Calculated properties

In2Ga3P2As3 (Cm), neutral Ga vacancy (next to 2 As and 2 P), 30-atom cell by PBEsol0 (remark: doubtful) -> net spin magnetisation per cell 2.998 μ_B
Co2NiAl (I4/mmm, No. 139), (100) face, 3.6 Å thick film by DFT-PBE -> electronic DOS in a window of about ±0.2 eV centered on the Fermi energy 1.039 states/eV per atom, spin polarization near the Fermi level -51.60 %, largest local spin magnetic moment μ_spin 1.500 μ_B
body-centered cubic molybdenum, Pb_{Mo} defect, 1 in every 32 substituted by DFT-PBEsol -> electronic DOS in a window of about ±0.4 eV centered on the Fermi energy 0.618 states/eV per atom
CSi2 (Imm2, No. 44), (100) face, 8.0 Å thick film by DFT-PBE -> γ_surf 1.56 J/m2
arsenous iodide (AsI3) (P-31m, No. 162), two-dimensional structure, thickness of 4 layers by PBE+D3(BJ) -> average distance from each atom to its closest neighbor 2.869 Å, vertical distance between the top and bottom atoms 23.88 Å, mean spacing of neighbouring layers 6.837 Å
TaNb2Al9 (Immm), neutral H interstitial, 36-atom cell by DFT (LDA) (remark: doubtful: the average over energy may be far from the value at the Fermi level itself, and can even change the other way) -> electronic DOS in a window of about ±0.4 eV centered on the Fermi energy 0.183 states/eV per atom
B2 ruthenium monoaluminide (Pm-3m, No. 221), C_{i} (q = 0) defect, 32 atoms/cell by DFT-r2SCAN -> electronic DOS in a window of about ±0.4 eV centered on the Fermi energy 0.547 states/eV per atom
ZrTaN2 (C2/m, No. 12) by DFT-PBEsol (remark: without LO-TO splitting) -> ω_max(Γ) 655 cm^-1
LuCuS2 (P3m1, No. 156) by HSEsol -> calculated direct band gap 3.111 eV
As2SeS2 (Cm, No. 8) by PBE+D3(BJ) -> formation energy -0.17 eV/atom
α-GeTe (R3m), (11-20) surface, 12.7 Å film by PBE0@PBE -> CBM depth below vacuum 3.70 eV; vs observed: GeTe (R3m): electron affinity = 4.2 eV (2e+20 carriers per cm³, from Al-Al2O3-GeTe junction, tunnelling)
ferroelectric lithium metaniobate, (11-20) face, 7.8 Å thick film by DFT-PBEsol (remark: doubtful: it includes the strain energy of another functional's geometry) -> γ_surf 1.20 J/m2
NaCl-type stannous selenide, (001) face, 9.0 Å thick film by DFT-PBE -> CBM depth below vacuum 3.66 eV; vs observed: SnSe (orthorhombic (GeS-type, Pnma)): electron affinity = 4.03 eV ((100) face, photoemission plus optical absorption)
AgAl5 (P2/m, No. 10), (001) face, 13.9 Å thick film by PBE+D3(BJ) -> workfunction 4.30 eV
VSn2SSe5 (Cm, No. 8), two-dimensional structure, thickness of 2 layers by r2SCAN+rVV10 -> electronic DOS in a window of about ±0.2 eV centered on the Fermi energy 0.276 states/eV per atom
FeSi-type ZrSb, (001) face, 5.6 Å thick film by BLYP -> electronic DOS in a window of about ±0.4 eV centered on the Fermi energy 0.547 states/eV per atom
Li2RhGa (F-43m), (110) surface, 8.4 Å film by DFT-PBEsol -> electronic DOS in a window of about ±0.2 eV centered on the Fermi energy 0.438 states/eV per atom
W2Ta (P-3m1, No. 164), Nb_{Ta} defect, 1 in every 9 substituted by DFT-PBE -> electronic DOS in a window of about ±0.4 eV centered on the Fermi energy 0.470 states/eV per atom
CaMnSi (P4/nmm, No. 129), (100) face, 9.8 Å thick film by DFT (LDA) (remark: doubtful: it includes the strain energy of another functional's geometry) -> γ_surf 1.44 J/m2
Te (Pm-3m) by PET-OMAD-S (machine-learned potential) -> atomic volume 31.1 Å3/atom; vs observed: Te (P3121): volume = 33.94 Å³/atom (diffraction)
NaBi3 (P63/mmc, No. 194), (0001) face, 8.4 Å thick film by AM05 -> electronic DOS in a window of about ±0.2 eV centered on the Fermi energy 0.381 states/eV per atom
InGaAs2 (P3m1, No. 156), (11-20) face, 10.5 Å thick film by DFT-PBE -> average distance from each atom to its closest neighbor 2.522 Å, slab thickness between the outermost nuclei 9.100 Å, closest atom–atom distance 2.442 Å
Hf2SnPtS8 (P2/m) by PBE+D3(BJ) -> unit-cell parameter a 6.233 Å, lattice parameter b 3.605 Å, length of lattice vector c 11.21 Å, lattice parameter β (conventional cell) 90.15 degrees
SnGeHf2O6, two-dimensional structure by PBE0@PBE -> calculated largest eigenvalue gap in the neighborhood of the Fermi level 5.100 eV, calculated electronic gap between occupied and empty levels 5.100 eV
BaZrO3 (P63/mmc), N substituting for O (6-fold site), 1 in 18 by PBE0+D3(BJ) (remark: doubtful) -> calculated largest eigenvalue gap in the neighborhood of the Fermi level 1.984 eV; vs observed: undoped BaZrO3 (perovskite, Pm-3m): band gap = 5.0 eV (powder, optical spectroscopy)
La2MnGa6, thin film exposing the (111) face, roughly 10 angstroms thick, using the ordered phase's crystallographic axes by DFT-PBE -> electronic DOS in a window of about ±0.2 eV centered on the Fermi energy 0.601 states/eV per atom, spin polarization near the Fermi level 8.83 %, largest local spin magnetic moment μ_spin 2.486 μ_B
HfZrGe2O8 (C2, No. 5), V_{Ge} (q = 0) defect (site 2 of 2), 24 atoms/cell by DFT-r2SCAN -> average outward movement of the atoms coordinating the defect site 0.128 Å, greatest distance moved by any host atom 0.138 Å
MgZnSe2 (R-3m, No. 166), (10-10) face, 7.7 Å thick film by revPBE+D3(BJ) (remark: doubtful: it includes the strain energy of another functional's geometry) -> γ_surf 1.11 J/m2
WMo3Te8 (Pm, No. 6), Sb_{Te} defect (site 1 of 8), 6.25% Sb substitution by PBE+D3(BJ) -> unit-cell parameter a 6.344 Å, lattice parameter b 3.465 Å, length of lattice vector c 13.14 Å, average of the 3 shortest interatomic distances from the doping site 2.792 Å, per-atom volume change ΔV/V0 -0.600 %
InGaS2 (Pmn21, No. 31), (100) face, 3.8 Å thick film by DFT-PBE -> valence band maximum below the vacuum level 5.45 eV
SnGe2 (P3m1), neutral Ge-on-Sn antisite (site 2 of 2), 24-atom cell, Ge-rich by DFT-PBEsol (remark: doubtful: it includes the strain energy of another functional's geometry) -> ΔEf 0.22 eV
GaAlNP (Pmm2, No. 25), V_{P} (q = 0) defect, 32-atom simulation cell, -0.5% equibiaxial strain parallel to (001), a {001} plane of the underlying tetragonal lattice by DFT-PBE -> average outward movement of the atoms coordinating the defect site -0.227 Å, greatest distance moved by any host atom 0.429 Å